Crystal  Symmetry  Case  expt.  Functional  Volume per atom [Å³ per atom]
beta-quartz GeO2  -  at a pressure of 6 GPa  GeO2 (P42/mnm) at ambient pressure: volume = 9.20 Å³/atom (diffraction)  CHGNet 0.3.0+D3(BJ) (machine-learned potential)  15.5
rhombohedral Sb2FeGaO6  R3  -  -  GGA-PBE  13.4
tetragonal MgPbRb2Br6  P4/mmm  at a pressure of 1.5 GPa  -  PET-MAD-S 1.6 (machine-learned potential)  34.3
tetragonal OsRe2B2  P4/mbm  -  -  GGA-PBEsol  10.8
hexagonal ordered Ta0.5Nb0.5N  P-6  [0001] axis strained uniaxially by +2%  -  GGA-PBE  11.7
monoclinic CSnO4  C2  -  -  optB88-vdW  10.9
monoclinic NiMnLa2O6  -  -  -  PBE+U  12.0
cubic Ni3Mn4YO12  Im-3  -  -  PBE+U  10.0
Ba2ZrPbO6  Fm-3m  -  -  PET-OMAD-S (machine-learned potential)  15.1
monoclinic YSc2N3  C2/m  -  -  PET-MAD-S 1.6 (machine-learned potential)  12.5
rhombohedral ZnMg6O7  R-3m  [0001] axis strained uniaxially by -0.8%  -  rigid-ion Morse (force field)  9.4
tetragonal CaRb2H4  I4/mmm  -2% (110) biaxial strain  unstrained CaRb2H4 (I4/mmm): volume = 21.57 Å³/atom (diffraction)  WC  20.0